Simulation summary

At the r2SCAN level, Nb2Li6O7 (P-1, #2) shows a volume of 10 Å³/atom.
At the r2SCAN level, trigonal lithium potassium sulfate shows a volume of 14 Å³/atom. Experimentally, KLiSO4 (P63) has a volume of 14.12 Å³/atom (diffraction).
At the r2SCAN+U level, WVCa2O6 (P21/c, #14) shows a volume of 12 Å³/atom.
At the r2SCAN level, GaZnRh4Sc2 (P4/mmm, #123) shows a volume of 15 Å³/atom.
At the r2SCAN level, YbZnIn (P63/mmc) shows a volume of 23 Å³/atom.
According to r2SCAN, Fe2Ba2OS2F2 (I4/mmm, #139) has a volume of 18 Å³/atom. In the lab, it shows a volume of 18.03 Å³/atom (diffraction).
According to r2SCAN, α-beryllium hydride has a volume of 8 Å³/atom. When it is measured, the volume is 8.09 Å³/atom (diffraction).
At the r2SCAN+rVV10 level, CdCu2GeTe3Se (Cm, #8) shows a volume of 27 Å³/atom.
At the r2SCAN level, ordered In0.5Al0.5N (I-42d, #122) shows a volume of 13 Å³/atom.
According to r2SCAN, lithium carbide (Immm, #71) has a volume of 12 Å³/atom. In experiments on Li2C2 (Immm), the volume is 11.99 Å³/atom (diffraction).
According to r2SCAN+U, potassium iron(III) sulfate (C2/m, #12) has a volume of 14 Å³/atom. When it is measured, the volume is 13.72 Å³/atom (diffraction).
According to r2SCAN+rVV10, Cr2MnSe6 (C2/m, #12) has a volume of 20 Å³/atom.